DFT results

Compound & Symmetry & Case & Theory & Remark & Result & measured \\
\hline
ordered Sn0.2Si0.8C & P3m1, no. 156 & +1.5% biaxial strain in the (0001) plane & GGA-PBEsol & - & strain normal to the (0001) plane -0.371 % & - \\
KCoO4 & I41/a, no. 88 & - & GGA-PBE & doubtful & electron effective mass 2.76 electron masses & - \\
LuTaO4 & P-4m2, no. 115 & - & revPBE & - & computed smallest direct gap 2.698 eV & - \\
ZnO & F-43m & - & HSE & - & computed band gap 2.4 eV & band gap 3.27 eV (zinc blende) \\
Zr3Si3N8 & Imm2 & - & PET-OMat-S+D3(BJ) (machine-learned potential) & - & volume 12 Å³ per atom & - \\
LaNiGa2 & Cmmm, no. 65 & at 6 GPa & r²SCAN & - & lattice constant a 4.148 Å; lattice constant b 17.30 Å; lattice constant c 4.143 Å; density 7.529 g/cm³; mean distance to the nearest neighbour 2.585 Å; shortest distance from La to its first shell of neighbours 3.162 Å & - \\
Zn6SeTe5 & P3m1, no. 156 & - & vdW-DF-cx & - & hole mass (harmonic mean over directions) 0.248 m_e & - \\
ordered Zr0.5Ti0.5S2 & P-4m2, no. 115 & - & GGA-PBEsol & - & volume 19 Å³ per atom & - \\
H4CoO2BrCl & Cm & spins alternating (010) planes & GGA-PBE & - & magnetic moment 0.0 μB per atom & - \\
HfZrSiO6 & P3m1, no. 156 & on the lattice of HfZrTiO6 & PW91 & - & computed band gap 2.5 eV & - \\
CuGaAsCl & Cc & +1.5% uniaxial strain along [010] & GGA-PBE & - & lattice constant a 8.490 Å; lattice constant b 8.018 Å; lattice constant c 6.995 Å; density 4.145 g/cm³; mean distance to the nearest neighbour 2.349 Å; shortest distance from Cl to its first shell of neighbours 2.314 Å & - \\
rock-salt LaN & Fm-3m & +1.2% uniaxial strain along [001] & MACE-MPA-0 (machine-learned potential) & - & energy relative to the unstrained cell 1.092 meV/atom; uniaxial stress, positive in tension 1.540 GPa & - \\
brookite TiO2 & Pbca & - & GGA-PBE & - & volume 11 Å³ per atom & volume 10.72 Å³/atom (diffraction) \\
Ba2PbWO6 & I4/m, no. 87 & - & GGA-PBEsol & - & electron effective mass 0.65 electron masses & - \\
GaB3N2P2 & Cm, no. 8 & -1% biaxial strain in the (001) plane & PBE+D3(BJ) & - & longest distance from B to its first shell of neighbours 1.653 Å; strain normal to the (001) plane 0.507 % & - \\
RuCuAl2 & Amm2, no. 38 & - & GGA-PBEsol & - & density of states within about 0.4 eV of the Fermi level 0.335 states/eV per atom & - \\